t-Se: calculated and measured properties

Bulk modulus: experiment: 9.1 GPa (hexagonal, 298 K) | calculated: PET-MAD-S 1.6 (machine-learned potential) 7.74 GPa; MACE-MPA-0+D3(BJ) (machine-learned potential) 20.65 GPa; DFT (PBE) 9.65 GPa; PET-MAD-S 1.6+D3(BJ) (machine-learned potential) 12.69 GPa; MS2 10.89 GPa; MACE-MPA-0 (machine-learned potential) 13.35 GPa; r2SCAN+D3(BJ) 19.34 GPa; PET-OMat-S (machine-learned potential) 8.4 GPa; rev-vdW-DF2 24.25 GPa; r2SCAN meta-GGA 14.24 GPa; PET-OMat-S+D3(BJ) (machine-learned potential) 25.08 GPa; r2SCAN+rVV10 20.5 GPa; LAK 17.06 GPa
Pressure slope of the gap: experiment: -200 meV/GPa | calculated: r2SCAN+rVV10 -197 meV/GPa
Density: experiment: 4810 kg/m³, or 4.81 g/cm³ (grey); 4.79 g/cm³ (metallic, 298 K) | calculated: r2SCAN meta-GGA 4.514 g/cm³; HSE06+D3 4.436 g/cm³; r2SCAN+rVV10 4.88 g/cm³; DFT (PBE) 4.43 g/cm³; r2SCAN+D3 4.83 g/cm³; r2SCAN+D3(BJ) 4.854 g/cm³
Young's modulus: experiment: 23.4 GPa (hexagonal, isotropic average from single-crystal elastic constants, ultrasonics); 24 GPa | calculated: r2SCAN meta-GGA 19.66 GPa; LAK 20.94 GPa; MACE-MPA-0+D3(BJ) (machine-learned potential) 19.41 GPa; PET-OMat-S (machine-learned potential) 15 GPa; DFT (PBE) 15.91 GPa; r2SCAN+D3(BJ) 27.53 GPa; MS2 16.39 GPa; rev-vdW-DF2 38.95 GPa; MACE-MPA-0 (machine-learned potential) 13.56 GPa; PET-MAD-S 1.6 (machine-learned potential) 11.62 GPa; PET-MAD-S 1.6+D3(BJ) (machine-learned potential) 19.89 GPa; r2SCAN+rVV10 29 GPa; PET-OMat-S+D3(BJ) (machine-learned potential) 37.08 GPa
C44: experiment: 18.3 GPa (single crystal) | calculated: r2SCAN+rVV10 23 GPa; PET-MAD-S 1.6+D3(BJ) (machine-learned potential) 15.13 GPa; r2SCAN+rVV10 and r2SCAN 22.7 GPa; PET-MAD-S 1.6 (machine-learned potential) 7.29 GPa; PET-OMat-S (machine-learned potential) 10.9 GPa; PET-OMat-S+D3(BJ) (machine-learned potential) 29.98 GPa; DFT (PBE) 12.09 GPa; MS2 12.94 GPa; LAK 11.29 GPa; r2SCAN meta-GGA 14.22 GPa
Hole mobility at 300 K: experiment: 0.15 cm²/(V s) (trigonal, single crystal, 1e+14 carriers per cm³, 298 K, Hall mobility, approximate, thermally activated mobility, not lattice-limited, Hall effect and conductivity) | calculated: PBEsol on HSE06 bands + SOC 47.62 cm²/(V s)
Longitudinal speed of sound: experiment: 3350 m/s, or 3.35 km/s (293 K) | calculated: PET-MAD-S 1.6+D3(BJ) (machine-learned potential) 2.219 km/s; LAK 2.58 km/s; PET-MAD-S 1.6 (machine-learned potential) 1.822 km/s; r2SCAN+rVV10 2.72 km/s; DFT (PBE) 2.117 km/s; PET-OMat-S (machine-learned potential) 1.951 km/s; r2SCAN meta-GGA 2.333 km/s
Direct gap: experiment: 1.95 eV (smallest direct gap, at an unstated temperature) | calculated: GW (G0W0@PBE) 1.88 eV; GW (G0W0@r2SCAN) 1.81 eV; DFT (PBEsol) 1.10 eV; RPBE 1.28 eV; MS-B86bl 1.81 eV; MVS 1.76 eV; HSE06+D3(BJ) 1.81 eV; DFT (PBE) 1.19 eV; HSE06 hybrid DFT 1.81 eV; GW (G0W0@HSE06) 2.08 eV; rev-vdW-DF2 0.57 eV; r2SCAN meta-GGA 1.46 eV; DFT-LDA 0.93 eV; SCAN 1.44 eV
Debye temperature: experiment: 150 K (hexagonal) | calculated: r2SCAN meta-GGA 141.1 K; PET-MAD-S 1.6 (machine-learned potential) 110.4 K; LAK 146.5 K; r2SCAN+rVV10 170 K; DFT (PBE) 135.6 K; PET-OMat-S (machine-learned potential) 126.3 K; PET-MAD-S 1.6+D3(BJ) (machine-learned potential) 142 K
Band gap: experiment: 1.8 eV (hexagonal selenium, quoted experimental value) | calculated: DFT (PBEsol) 0.91 eV; DFT (PBE) 1.00 eV; DFT-LDA 0.77 eV; HLE16 1.21 eV; HSE06 hybrid DFT 1.62 eV; r2SCAN meta-GGA 1.26 eV; GW (G0W0@PBE) 1.71 eV; LAK 1.62 eV; RPBE+D3 0.91 eV; Hartree-Fock 7.63 eV; TASK 1.91 eV; GW (G0W0@r2SCAN) 1.66 eV; PBEsol+D3(BJ)+SOC 0.93 eV; HSE06+D3(BJ) 1.62 eV